DFT results

Q: What does LDA give for ordered InTe0.5S0.5 (Fmmm, orthorhombic) (uniaxial strain ∥ [001]: -1.6%)?
A: The calculated energy band gap is 0.0 eV.

Q: What does HSE06@PBE give for ordered GaSb0.5As0.5 (P-4m2, tetragonal) (+2.25% shear deformation between [100] and [001])?
A: The calculated energy band gap is 0.8 eV.
Experimentally, unstrained GaSb0.5As0.5 (alloy, F-43m) has a band gap of 0.81 eV.

Q: What does r2SCAN give for calcium titanium trioxide (Pm-3m, cubic) (same cell size and shape as SrTiO3)?
A: The calculated energy band gap is 2.2 eV.
As measured, unstrained CaTiO3 (Pnma) has a band gap of 3.4 eV (single crystal).

Q: What does PBE0@PBE give for InGaAl2N4 (P-42m)?
A: The calculated energy band gap is 3.7 eV.

Task: estimate the PBEsol result for SnGeSi2O8 (Immm) (+2% uniaxial strain along [100]).
Answer: calculated energy band gap 2.3 eV

Q: What does LDA give for ordered TiSe0.5Te1.5 (P-3m1, trigonal)?
A: The calculated energy band gap is 0.0 eV.

Task: estimate the r2SCAN+rVV10 result for PbSi2CGe2 (P3m1, trigonal) ((0001) in-plane biaxial strain of -0.8%).
Answer: calculated energy band gap 0.0 eV

Q: What does r2SCAN give for In2Li2SeS3 (C2, monoclinic)?
A: The calculated energy band gap is 2.5 eV.

Task: estimate the GW (G₀W₀@PBE) result for gallium monophosphide.
Answer: calculated energy band gap 2.2 eV
In the lab, it shows a band gap of 2.24 eV (sphalerite, 298 K).

Q: What does PBEsol give for c-boron nitride ((111) in-plane biaxial strain of -1.5%)?
A: The calculated energy band gap is 4.3 eV.
When unstrained BN (cubic, F-43m) is measured, the band gap is 6.0 eV (uncertainty 0.5 eV, X-ray emission spectra).

Q: What does PBE give for Sc2GaBN4 (Pm, monoclinic) (same cell size and shape as GaAl2BN4)?
A: The calculated energy band gap is 2.3 eV.

Q: What does PBE0@PBE give for BiSbSe2Te (R3m, rhombohedral)?
A: The calculated energy band gap is 1.2 eV.
In experiments on BiSbSe2Te (tetradymite solid solution, R-3m), the band gap is 0.3 eV (77 K, scanning tunneling spectroscopy).